crystal  symmetry  system  method  remark  result  experimental value
MoV2C2  #166  -  PET-OMAD-S (machine-learned potential)  -  C44 101.8 GPa; Poisson's ratio from the Hill-averaged bulk and shear moduli 0.289; longitudinal acoustic velocity (polycrystalline average) 7.570 km/s; isotropic aggregate V_S 4.123 km/s; Debye temperature (elastic) 625.9 K  -
Rb3BrI2  #164  -  DFT (PBEsol)  -  C13 9.80 GPa; C33 16.17 GPa; C44 9.71 GPa; Poisson's ratio from the Hill-averaged bulk and shear moduli 0.291; longitudinal acoustic velocity (polycrystalline average) 2.341 km/s; isotropic aggregate V_S 1.271 km/s  -
Lu2C3N6  #167  +1.6% uniaxial strain parallel to [1-100]  HSE06 hybrid DFT  -  computed VBM–CBM gap 5.39 eV  -
BaAu2SnS4  #23  -  PBEsol+D3  -  CBM effective mass 0.38 mₑ  -
Cs2PbCl4Br2  I4/mmm  -  HSE06 hybrid DFT  -  heat of formation -1.38 eV atom⁻¹  -
Sc6SiGeC2  #225  +1.6% biaxial strain parallel to (001)  DFT (PBEsol)  -  V/N 17.4 Å3/atom  -
L12 FePd3  Pm-3m  -  HSE12  -  density of states N(E) averaged over approximately E_F ± 0.4 eV 0.324 states/eV per atom; spin polarisation near the Fermi level -37.22 %; largest normal-mode wavenumber at the simulation cell's Brillouin-zone center 255.7 cm^-1; largest on-site spin moment 3.934 μB  ordered moment 3 μB (Cu3Au (L1_2) type, ordered, for Fe, extrapolated to 0 K, neutron diffraction and magnetization)
RbY2TlS4  P-6m2  -  PET-OMat-S (machine-learned potential)  -  lowest optical phonon frequency at Γ (imaginary shown as negative) 37.79 cm^-1; lattice thermal conductivity at 300 K, averaged over x, y and z 1.640 W m-1 K-1; κ_L perpendicular to c at 300 K 2.216 W m-1 K-1; c-axis lattice thermal conductivity at 300 K 0.488 W m-1 K-1; isotropic average of the lattice thermal conductivity tensor at 300 K in the absence of isotopic disorder 1.647 W m-1 K-1  -
SrZn2Ge2  P-3m1  -  DFT-LDA  -  V/N 21.4 Å3/atom  -
BaGeAs2O8  C2/m  -  N12-SX  -  computed minimum direct band gap 5.382 eV  -
In2Ga2SSe3  #6  -  DFT-LDA  -  CBM effective mass 0.10 mₑ  -
SbBiTeSe2  #8  -  rVV10  doubtful  directionally averaged hole effective mass (harmonic mean) 0.213 mₑ  -
zinc-blende BeSe  F-43m  -0.5% biaxial strain in the (001) plane  DFT (PBEsol)  -  computed minimum direct band gap 4.291 eV  unstrained BeSe (zincblende, F-43m): smallest direct gap 5.5 eV (direct gap at zone centre)
C5N4  #161  external pressure of 1.5 GPa  r2SCAN+D4  -  computed minimum direct band gap 5.968 eV  -
LaCuGe2Si  I4mm  -  r2SCAN meta-GGA  -  density of states N(E) averaged over approximately E_F ± 0.2 eV 0.317 states/eV per atom; direction-averaged ω_p 5.798 eV; Drude plasma frequency for light polarized in the basal plane 6.808 eV; c-axis Drude plasma frequency 2.860 eV; ρ_0λ averaged over transport directions 13.78 10⁻¹⁶ Ω m²; in-plane ρλ product 10.27 10⁻¹⁶ Ω m²  -
Zr3HfCN3  Amm2  -  LDA (VWN)  -  computed VBM–CBM gap 0.00 eV  -
AlYPd2  #123  fixed MgYPd2 cell  r2SCAN meta-GGA  -  density of states N(E) averaged over approximately E_F ± 0.2 eV 0.455 states/eV per atom; Fermi velocity averaged over the Fermi surface 6.802 10⁵ m/s; direction-averaged ω_p 5.933 eV; Drude plasma frequency for light polarized in the basal plane 6.053 eV; c-axis Drude plasma frequency 5.684 eV; ρ_0λ averaged over transport directions 10.35 10⁻¹⁶ Ω m²  -
AgCu  #221  -  DFT (PBEsol)  -  density of states N(E) averaged over approximately E_F ± 0.2 eV 0.287 states/eV per atom; Fermi velocity averaged over the Fermi surface 12.56 10⁵ m/s; C11 137.2 GPa; C12 138.2 GPa; C44 82.25 GPa; direction-averaged ω_p 9.049 eV  -
LiGaSe2  I-42d  -  HISS+SOC  -  computed VBM–CBM gap 3.59 eV  band gap 3.4 eV (powder, optical band gap)
W2NbAl  #131  -  DFT (PBEsol)  -  Hill shear modulus 129.2 GPa; Young's modulus E in the Hill approximation 328.0 GPa; C11 480.7 GPa; C12 115.0 GPa; C13 125.7 GPa; C33 440.0 GPa  -
Mo2Ag2Cu  #107  -  DFT (PBEsol)  -  density of states N(E) averaged over approximately E_F ± 0.2 eV 0.686 states/eV per atom  -
CdLaSn  #194  -  DFT (PBEsol)  -  C33 64.37 GPa; C44 48.15 GPa; direction-averaged ω_p 3.234 eV; Drude plasma frequency for light polarized in the basal plane 2.873 eV; c-axis Drude plasma frequency 3.856 eV; ρ_0λ averaged over transport directions 20.06 10⁻¹⁶ Ω m²  -
Rb3TlCl4  I4/mmm  -  r2SCAN+D3(BJ)-ATM  -  V/N 34.7 Å3/atom  -
Ba2TiSnS6  Fm-3m  -  HSE06 hybrid DFT  without LO-TO splitting  highest Γ-point phonon frequency 432 cm^-1  -
Ca2Cu2BiAs  #187  -  PET-OMAD-S (machine-learned potential)  -  B_0 55 GPa  -
strontium nitride hydride (Sr2NH)  #164  -  vdW-DF2  -  V/N 21.0 Å3/atom  -
K3Bi3Te2SSe3  #8  -  HSE06 hybrid DFT  -  V/N 32.2 Å3/atom  -
B2PSb  #160  +2% uniaxial strain parallel to [11-20]  DFT (PBEsol)  -  computed VBM–CBM gap 0.00 eV  -
NS2O  #2  external pressure of 8 GPa  vdW-DF-cx  -  computed minimum direct band gap 1.866 eV  -
Al6N2P2SbAs  #1  -  PET-OMAD-S (machine-learned potential)  -  heat of formation -0.57 eV atom⁻¹  -
Rh5Cd  #123  -  PET-OMAD-S (machine-learned potential)  -  B_0 236 GPa  -
Hg2BeSeTe2  #44  external pressure of 3 GPa  r2SCAN meta-GGA  without LO-TO splitting  highest Γ-point phonon frequency 448 cm^-1  -